Formula; Space group; System; Method; Remark; Result; lab value
tetragonal Ga3As2Sb (100); I-4m2; t_film = 8.2 Å; PBE+D3(BJ); -; electron affinity χ 3.97 eV; -
Ga2Al3Sb5; Cm; Ge substituting for Sb (site 1 of 5), 1 in 15; r²SCAN; -; "lattice constant a 7.524 Å; lattice parameter b 4.348 Å; unit-cell parameter c 17.82 Å; average distance from the dopant site to its 4 nearest neighbors 2.478 Å; ΔV/V (per-atom volumes) -1.502 %"; -
orthorhombic ordered Cs0.25K0.75AgO; Imm2; -; GGA-PBEsol; -; average distance between K and its 4 nearest neighbours 2.767 Å; -
tetragonal ordered Hf0.5Ti0.5O2; I-4m2; -; MACE-MPA-0 (machine-learned potential); -; V/N 13.0 A^3/atom; -
Ruddlesden-Popper Ba2PbO4; I4/mmm; (001) surface, 13.3 Å film; SevenNet-l3i5 (machine-learned potential); -; surface energy 0.50 J/m^2; -
orthorhombic GeS; -; nanosheet, 2-layer-thick film; HSE06@PBE; -; ionisation energy 5.21 eV; GeS (orthorhombic (GeS-type, Pnma)): ionisation energy 5.7 eV (photoemission)
wurtzite CdS (11-20); -; t_film = 8.3 Å; HSE06@PBE; -; calculated electronic band gap 2.75 eV; bulk CdS (wurtzite, P63mc): band gap 2.45 eV (direct)
rhombohedral ordered InP0.6As0.4 (11-20); R3m; t_film = 4.2 Å; PBEsol+D3(BJ); -; ionisation energy 5.25 eV; -
tetragonal Na2BrF (110); P4/mmm; t_film = 5.6 Å; GGA-PBE; -; "mean distance to the closest neighbouring atom 2.489 Å; slab thickness between the outermost nuclei 3.575 Å; min. internuclear distance 2.178 Å"; -
rutile-type SiO2 (001); -; t_film = 6.7 Å; r2SCAN+D4; -; ionisation energy 7.28 eV; SiO2 (amorphous): ionisation energy 9.4 eV
tetragonal LaSi2TaO8 (100); I-4m2; t_film = 6.9 Å; HSE; -; calculated E_g (direct) 4.824 eV; -
tetragonal Ti3SrBa2O9; P4mm; Cl dopant on an O site (site 6 of 6), x_Cl = 11.1%; HSE; -; "calculated maximum bandgap in the neighbourhood of the Fermi energy 1.181 eV; calculated energy gap between occupied and unoccupied states 0.000 eV"; -
orthorhombic FeB (001); Cmcm; t_film = 10.3 Å; r²SCAN; doubtful; E_vac − E_F 4.85 eV; FeB (Pnma): work function 3.6 eV
rhombohedral ordered Sn0.75Si0.25; R3m; -; PET-MAD-S 1.6 (machine-learned potential); -; V/N 31.4 A^3/atom; -
monoclinic Tl3AsSe2S; Cm; -; GGA-PBE; -; "density 6.692 g/cm3; mean distance to the closest neighbouring atom 2.641 Å; lattice constant a 7.862 Å; lattice parameter b 10.07 Å; unit-cell parameter c 6.369 Å; interaxial angle β in the conventional cell 120.2 deg"; -
SnZrS4; -; nanosheet; DFT-LDA; doubtful: the gap is so narrow that the bands may be crossed or inverted; calculated electronic band gap 0.14 eV; -
MnPtS4; -; sheet; HSEsol; doubtful: the step to a band edge, which was taken from another method's bands, may not hold here; calculated electronic band gap 0.96 eV; -
MgSiSb2; Pna21; (010) surface, 9.0 Å film; HSE06@PBE; -; calculated E_g (direct) 1.489 eV; -
Si2GeSn; P-6m2; Pb substituting for Sn, 1 in 8; DFT-LDA; doubtful: it includes the strain energy of another functional's geometry; substitution energy E_sub 0.51 eV; -
ZrNb2; Fmmm; (010) surface, 14.8 Å film; PW91; -; calculated electronic band gap 0.00 eV; -
rhombohedral Bi2Te3; R-3m; -; r2SCAN+rVV10; -; harmonic average of the effective mass of holes over crystal directions 0.166 m0; hole mass 0.21 m_e (300 K)
tetragonal LiOH; P4/nmm; nanosheet, 4-layer-thick film; r2SCAN+D4; -; electron affinity χ 0.58 eV; -
B1 LiCl (001); -; t_film = 7.7 Å; GGA-PBEsol; -; ionisation energy 7.01 eV; -
trigonal MoSeTe; P-3m1; As dopant on a Se site, site fraction 1/8; rev-vdW-DF2; -; "lattice constant a 3.429 Å; unit-cell parameter c 13.38 Å; average distance from the dopant site to its 3 nearest neighbors 2.537 Å; ΔV/V (per-atom volumes) -0.725 %"; -